First-principles data

PBE+U run on VCoMnO4 [No. 12] finished: largest spin moment on one atom = 4.630 μB
GGA-PBE run on Ag2CoSnO4 [C2/m], spins alternating (001) planes finished: net moment = 0.00 μB per atom
HSEsol run on ZnAl2S2Se2 [Cmm2] finished: calculated band gap = 3.00 eV
PET-OMat-S (machine-learned potential) run on dolomite-type CaB2SnO6, at 3 GPa finished: volume = 11.1 Å³ per atom [expt.: CaB2SnO6 (R-3) at ambient pressure: volume 10.96 Å³/atom (diffraction)]